α-germanium monoselenide, free-standing 2D crystal, 1 monolayer; LDA; electron affinity: 3.70 eV [expt.: GeSe (Pnma): electron affinity = 4.27 eV (ionisation energy less the band gap)]
tungsten(IV) oxide, free-standing 2D crystal; r2SCAN; electron affinity: 5.12 eV
orthorhombic Ga2AlAs2Sb(100) surface (Pmn21), 8.2 Å thin film; PBE; electron affinity: 4.04 eV
orthorhombic SnSi(100) surface (Pmma), H-terminated 6.3 Å slab; PBE+D3(BJ); electron affinity: 3.39 eV
M-yttrium orthotantalate(010) surface, 11.1 Å thin film; PBEsol; electron affinity: 3.38 eV
ilmenite LN(0001) surface, 9.4 Å thin film; PBE; electron affinity: 2.89 eV [expt.: LiNbO3 (R3c): electron affinity = 1.5 eV]
Sb2Te3 (R-3m), sheet, 3 layers; HSE06; electron affinity: 4.30 eV
monoclinic HfTiS2Se2 (P2/m), free-standing 2D crystal, 1 monolayer; rVV10; electron affinity: 5.57 eV
wurtzite aluminium arsenide(10-10) surface (P63mc), 10.5 Å thin film; PBE; electron affinity: 3.77 eV [expt.: AlAs (F-43m): electron affinity = 3.5 eV (approximate value)]
In3Ga3S2Se4, free-standing 2D crystal; PBEsol (remark: doubtful); electron affinity: 4.24 eV
hexagonal In2SeS (P63mc), free-standing 2D crystal, 3 layers thick; r2SCAN (remark: doubtful); electron affinity: 4.81 eV
CuPt-ordered GaAlAs2(11-20) surface (R3m), 16.0 Å thin film; PBE; electron affinity: 4.06 eV
orthorhombic Bi4O4Cl3Br (Amm2), free-standing 2D crystal, 2 layers thick; PBE+D3(BJ); electron affinity: 4.80 eV
SiPb (P63mc), (11-20) surface, 4.4 Å film; PBE+D3(BJ); electron affinity: 4.18 eV
cubic trilithium arsenide(110) surface (Fm-3m), 15.2 Å thin film; vdW-DF; electron affinity: 2.60 eV
CaGa2P2 (P63/mmc), (11-20) surface, 7.7 Å film; HSEsol; electron affinity: 3.41 eV
orthorhombic Ge2Si(100) surface (Pmn21), H-terminated 6.0 Å slab; TPSS; electron affinity: 3.17 eV
orthorhombic SnSiO4(010) surface (Cmmm), 9.6 Å thin film; PBE0@PBE; electron affinity: 4.61 eV
monoclinic gallia(100) surface, 6.0 Å thin film; LDA; electron affinity: 5.24 eV [expt.: electron affinity = 4 eV (single crystal, (100) face, photoemission spectroscopy)]
orthorhombic Mg4ZnO5(010) surface (Immm), 4.2 Å thin film; r2SCAN; electron affinity: 1.93 eV
MgZn2S2Se (I-4m2), (100) surface, 6.0 Å film; PBE; electron affinity: 3.59 eV
LiInO2 (R-3m), (11-20) surface, 7.9 Å film; r2SCAN; electron affinity: 3.65 eV
monoclinic SiGeO4(100) surface (P21), 4.4 Å thin film; TPSS; electron affinity: 4.10 eV
rhombohedral SrCa3O4(11-20) surface (R-3m), 8.6 Å thin film; PBEsol; electron affinity: 1.44 eV
trigonal Al3As2Sb(11-20) surface (P3m1), 10.3 Å thin film; HSE06; electron affinity: 4.24 eV
Ga2SeS, neutral Se on the Ga site (next to 1 Ga, 1 S and 2 Se) in a sheet, 36-atom simulation cell; HSE06@PBE (remark: doubtful); electron affinity: 5.22 eV
rhombohedral zinc germanium dinitride(11-20) surface (R3m), 4.8 Å thin film; LDA+U; electron affinity: 5.50 eV
orthorhombic-I hafnium dioxide(001) surface (Pbca), 10.1 Å thin film; PBEsol; electron affinity: 3.88 eV [expt.: HfO2 (phase not stated): electron affinity = 2.5 eV]
monoclinic AuCuO4F2 (C2), free-standing 2D crystal, 1 monolayer; PBE+D3(BJ); electron affinity: 5.99 eV
trigonal Sc2InN3(10-10) surface (P-3m1), 11.3 Å thin film; PBE; electron affinity: 3.42 eV
tetragonal YSc4N5(001) surface (I4/m), 9.2 Å thin film; PBE; electron affinity: 3.22 eV
bronze-phase titania(001) surface, 12.5 Å thin film; PBEsol; electron affinity: 4.43 eV [expt.: TiO2 (phase not stated): electron affinity = 3.9 eV]